DFT results

SnNa<sub>4</sub>GeBr<sub>2</sub>Cl<sub>6</sub> (#8) by r2SCAN+rVV10 => net magnetic moment 0.00 μB/atom
NbC<sub>8</sub> (#191) by DFT (r2SCAN) => formation energy 0.33 eV/atom
ordered RuSe<sub>0.5</sub>S<sub>1.5</sub> (#148) by hybrid DFT (HSE06) => calculated band gap 1.40 eV
VDy<sub>2</sub>LiO<sub>6</sub> (#6), (11-1) surface plane by DFT (r2SCAN) => surface energy 0.71 J/m2
bcc SF6 (Im-3m) by rev-vdW-DF2 => volume 14.4 Å³/atom; vs expt.: SF6 (C2/m): volume 12.64 Å³/atom (diffraction)
MgCa<sub>3</sub>O (#221), (210) surface plane by DFT (r2SCAN) => work function 2.93 eV
Te<sub>3</sub>Se<sub>3</sub> (#8) by hybrid DFT (HSE06) => calculated band gap 0.57 eV; vs expt.: Se0.5Te0.5 (alloy, P3121): optical gap 0.75 eV (approximate, nominal composition, optical absorption)
GaPr<sub>4</sub>La (#164) by DFT-PBEsol => shear modulus 17 GPa, Young's modulus 43 GPa
BeZnS<sub>2</sub> (#8) by hybrid DFT (HSE06) => calculated least direct gap 3.99 eV, density 3.39 g/cm³, energy above competing phases 38 meV/atom
ZrSc<sub>3</sub>ON<sub>3</sub> (#221), spin-orbit: if heavy by isotropic Eliashberg theory in r2SCAN => superconducting temperature by isotropic Eliashberg theory in r2SCAN, with any correction for spin-orbit coupling 0.5 K
Pd3P4S2 (P21/c) by r2SCAN+rVV10 => net magnetic moment 0.00 μB/atom
ordered Mg<sub>0.5</sub>Cd<sub>0.5</sub>Te (#115) by r2SCAN+rVV10 => calculated band gap 2.01 eV
InAuZn<sub>2</sub>Te<sub>4</sub> (#82) by DFT (r2SCAN) => lattice thermal conductivity along a at 300 K by the Boltzmann equation in r2SCAN 1.04 W/(m K), lattice thermal conductivity along b at 300 K by the Boltzmann equation in r2SCAN 1.04 W/(m K), lattice thermal conductivity along c at 300 K by the Boltzmann equation in r2SCAN 0.91 W/(m K), free path beyond which half of the heat is carried at 300 K by the Boltzmann equation in r2SCAN 17.1 nm, mean lattice thermal conductivity with one isotope of each element at 300 K by the Boltzmann equation in r2SCAN 1.01 W/(m K), share of the heat-carrying phonons' scattering that is by four-phonon collisions at 300 K by the Boltzmann equation in r2SCAN 30.3 %
Ta<sub>2</sub>SiO<sub>6</sub> (#136), (101) surface plane by DFT (r2SCAN) => surface energy 1.59 J/m2
Ru<sub>2</sub>BaSb<sub>2</sub> (#139), (001) surface plane by DFT (r2SCAN) => surface energy 0.59 J/m2
PtZn<sub>2</sub>O<sub>4</sub> (#13) by DFT (r2SCAN) => volume 11.2 Å³/atom
O3-CoNaO<sub>2</sub> (#166) by r2SCAN+rVV10 => density 5.15 g/cm³, energy above competing phases -59 meV/atom, cohesive energy 4.59 eV/atom
Pd2TeSe2 (R-3m) by rev-vdW-DF2 => volume 21.0 Å³/atom
Zn<sub>2</sub>CdGe<sub>3</sub>As<sub>2</sub>P<sub>4</sub> (#43) by DFT (r2SCAN) => formation energy -0.22 eV/atom
Ac4AsS3 (I4/mmm) by DFT (r2SCAN) => bulk modulus 74 GPa
Hg<sub>3</sub>Mg<sub>3</sub>Rb<sub>4</sub>Te<sub>8</sub> (#5) by Boltzmann equation in r2SCAN+rVV10 => mean width of the phonons, as a share of their frequency, at 300 K by the Boltzmann equation in r2SCAN 8.36 %
Rb2KAg9Au6 (P6/mmm) by r2SCAN, harmonic => lowest optical phonon at Γ (negative if imaginary) by r2SCAN 41 cm⁻¹, highest phonon at Γ without the LO shift by r2SCAN 183 cm⁻¹, lowest phonon among the waves that double the cell (negative if imaginary) by r2SCAN 19 cm⁻¹, most imaginary phonon (negative, or 0 if there is none) by r2SCAN 0 cm⁻¹, top of the phonon spectrum by r2SCAN 186 cm⁻¹, mean phonon frequency by r2SCAN 95 cm⁻¹
β-CaGe<sub>2</sub> by G0W0@r2SCAN => lifetime of electrons at 2 eV by G0W0 9.0 fs, inelastic mean free path of electrons at 2 eV by G0W0 3.2 nm, inelastic mean free path of electrons at 5 eV by G0W0 0.8 nm, lifetime of holes at 2 eV by G0W0 12.6 fs, inelastic mean free path of holes at 2 eV by G0W0 5.7 nm
ordered Hg<sub>0.75</sub>Zn<sub>0.25</sub>S (#152) by r2SCAN+rVV10 => bulk modulus 40 GPa